Calculated properties

rhombohedral Al$_{2}$SeSi in R$\bar{3}$m, no. 166 | HSE | average DOS within approximately ±0.2 eV of the Fermi level 0.254 states/eV per atom | avg. Fermi velocity v$_{F}$ 10.35 10⁵ m/s | arithmetic mean of the Voigt and Reuss shear moduli 36.87 GPa | VRH-averaged elastic modulus E 96.54 GPa | stiffness matrix element C11 123.6 GPa | stiffness matrix element C12 70.44 GPa
cubic CaGe$_{2}$O$_{6}$Pb in Fm$\bar{3}$m, no. 225 | r²SCAN | mean atomic volume 10.9 Å3/atom
orthorhombic CoVO$_{4}$ (cobalt vanadium oxide) in Cmmm, no. 65 | r²SCAN | enthalpy of formation -1.96 eV/atom
Lu2BiO2 in I4/mmm | r²SCAN | mean atomic volume 19.0 Å3/atom
trigonal Al$_{2}$Ca$_{2}$Se$_{3}$Te$_{2}$ in P$\bar{3}$m1, no. 164 | PET-OMAD-S+D3(BJ) (machine-learned potential) | stiffness matrix element C44 15.74 GPa | Poisson's ratio (Voigt–Reuss–Hill average) 0.294
orthorhombic Hg$_{2}$S$_{6}$SeTeZn$_{6}$ in Imm2, no. 44, +0.8% biaxial strain in the (001) plane | GGA-PBEsol | calculated bandgap energy 0.61 eV
Y8C2BiPb3 in Amm2 | LDA (remark: doubtful: it includes the strain energy of another functional's geometry) | enthalpy of formation -0.66 eV/atom
hexagonal Pd-Ni-In compound PdNi$_{4}$In in P$\bar{6}$m2, no. 187 | SevenNet-l3i5 (machine-learned potential) | lowest q = 0 optical phonon frequency ν$_{opt}$ (minus sign if imaginary) -93.63 cm-1
tetragonal europium hydride chloride (EuHCl) in P4/nmm, no. 129, +0.5% uniaxial strain along [110] | GGA-PBEsol | largest single-site spin moment (m$_{max}$) 6.636 μB | strain energy E$_{s}$ 0.078 meV/atom | uniaxial stress (tension positive) 0.421 GPa
trigonal praseodymium oxytelluride (Pr$_{2}$O$_{2}$Te) in P$\bar{3}$m1, no. 164 | GGA-PBEsol | mean atomic volume 20.0 Å3/atom; vs measured: Pr2O2Te (I4/mmm): volume 21.16 Å³/atom (diffraction)
rhombohedral Au$_{2}$SnSb$_{2}$ (gold tin antimonide) in R$\bar{3}$m, no. 166, -3% biaxial strain in the (0001) plane | GGA-PBEsol | average DOS within approximately ±0.2 eV of the Fermi level 0.471 states/eV per atom | strain energy E$_{s}$ 4.489 meV/atom | direction-averaged in-plane stress σ$_{ip}$ (positive for tension) -1.110 GPa
triclinic C$_{9}$H$_{8}$ClNO$_{3}$ in P$\bar{1}$, no. 2, at 6 GPa | rVV10 (remark: doubtful: the cell isn't fully relaxed) | mean atomic volume 8.4 Å3/atom; vs measured: C9H8ClNO3 (P-1) at ambient pressure: volume 10.76 Å³/atom (120 K, diffraction)